Calculated properties

When Ta$_{4}$C$_{2}$PS (space group #187) (keeping the V$_{4}$C$_{2}$PS lattice) is calculated with LDA, the DOS within ~0.2 eV of E$_{F}$ is 0.330 states/eV per atom.

We ran LDA on Mo (space group #229) ((110) in-plane biaxial strain of +1.6%, no out-of-plane cell relaxation) and found that its DOS within ~0.2 eV of E$_{F}$ is 0.608 states/eV per atom, its average Fermi velocity is 7.941 10⁵ m/s, its strain energy per atom is 16.21 meV/atom and its mean in-plane stress σ$_{∥}$ (positive = tensile) is 10.10 GPa.

When Ni$_{8}$Sn (space group #139) ((001) in-plane biaxial strain of +3%, no out-of-plane cell relaxation) is calculated with HSE06 (remark: doubtful: it relaxed to a cell whose proportions differ from the given one's by over 8%), the calculated E$_{g}$ is 0.00 eV.

When Al$_{4}$N$_{3}$P (space group #156) (9 GPa) is calculated with MACE-MPA-0 (machine-learned potential), the frequency of the lowest Γ-point optical mode (negative values denote imaginary frequencies) is 91.44 cm^-1.

We ran CAM-B3LYP on Sc2CuAgSn2S6 (space group Cm) (+2% uniaxial strain along [100]) and found that its calculated E$_{g}$ is 4.00 eV.

When ZrTi2MoGe2 (space group P4mm) is calculated with r²SCAN, the volumetric mass density is 7.118 g/cc, the ⟨d$_{NN}$⟩ is 2.659 Å, the lattice parameter a is 3.677 Å, the lattice constant c is 7.386 Å and the average Mo-site bond length (5 nearest neighbors) is 2.719 Å.

We ran SCAN+rVV10 on ZnAlGaSe3Te (space group P1) (remark: doubtful: the cell isn't fully relaxed) and found that its formation energy from the elements is -0.70 eV/atom.

We ran LDA on Ru2AlGe (space group P4/mmm) and found that its DOS within ~0.4 eV of E$_{F}$ is 0.478 states/eV per atom.

When InBiSnS (space group R3m) is calculated with PBEsol, the formation energy from the elements is -0.14 eV/atom.

We ran r2SCANh+SOC on In2Ga2AlAs5 (space group I-4m2) (+1.6% biaxial strain in the (001) plane, other dimensions held) and found that its calculated minimum direct band gap is 0.949 eV, its strain energy per atom is 5.930 meV/atom and its mean in-plane stress σ$_{∥}$ (positive = tensile) is 2.315 GPa.

When W2Mo2GeSi7 (space group P4mm) is calculated with MACE-MPA-0 (machine-learned potential), the frequency of the lowest Γ-point optical mode (negative values denote imaginary frequencies) is 74.55 cm^-1.

When SiGeO$_{4}$ (space group #30) is calculated with r²SCAN (remark: without LO-TO splitting), the highest phonon wavenumber at q = 0 (without LO–TO splitting) is 878 cm^-1.

When NiAu (space group #129) is calculated with HSE06 (remark: doubtful: the cell isn't fully relaxed), the magnetic moment per atom is 0.49 μ_B/atom.

When CuSn$_{4}$ (space group #68) is calculated with r²SCAN (remark: without LO-TO splitting), the highest phonon wavenumber at q = 0 (without LO–TO splitting) is 150 cm^-1.

Experiment gives V2O5 (Pmmn) a highest zone-centre phonon of 996 cm⁻¹ (layered V2O5 (PDF 41-1426), powder, operando Raman spectroscopy). When α-V2O5 (space group Pmmn) is calculated with optPBE-vdW (remark: without LO-TO splitting), the highest phonon wavenumber at q = 0 (without LO–TO splitting) is 1024 cm^-1.

When RbCdBiBr$_{3}$Cl$_{3}$ (space group #1) is calculated with r²SCAN (remark: doubtful), the hole effective mass m$_{h}$* harmonically averaged over directions is 3.743 mₑ.

We ran PBEsol on AgGaGeS$_{4}$ (space group #82) and found that its formation energy from the elements is -0.46 eV/atom.

When K$_{2}$MgGeSe$_{4}$ (space group #121) (under biaxial strain of +1.2% in the (110) plane) is calculated with RS-DDH, the calculated minimum direct band gap is 3.478 eV.

When NbMoPd (space group #129) (under biaxial strain of +2% in the (001) plane) is calculated with HSE06, the DOS within ~0.2 eV of E$_{F}$ is 0.520 states/eV per atom, the strain energy per atom is 14.18 meV/atom and the mean in-plane stress σ$_{∥}$ (positive = tensile) is 7.236 GPa.

When Au$_{2}$SiS$_{3}$ (space group #36) is calculated with SCAN+rVV10, the calculated E$_{g}$ is 1.20 eV.

When Si$_{5}$C (space group #44) is calculated with r²SCAN, the lattice parameter a is 3.556 Å, the unit cell dimension b is 10.82 Å, the lattice constant c is 5.096 Å, the volumetric mass density is 2.582 g/cc, the ⟨d$_{NN}$⟩ is 2.063 Å and the avg. NN distance (Si) is 2.094 Å.

When Ag$_{2}$CdZn$_{3}$AlGaS$_{8}$ (space group #1) is calculated with MACE-MPA-0 (machine-learned potential), the atomic volume is 21.9 Å3/atom.

In the lab, unstrained CoPt3 (Pm-3m) shows a volume of 14.06 Å³/atom (diffraction). When L12-ordered CoPt$_{3}$ (under biaxial strain of -1.5% in the (001) plane) is calculated with MEAM (force field), the atomic volume is 14.2 Å3/atom.

When TiPdCu (space group #107) is calculated with r2SCAN+SOC, the DOS within ~0.2 eV of E$_{F}$ is 0.521 states/eV per atom and the average Fermi velocity is 3.323 10⁵ m/s.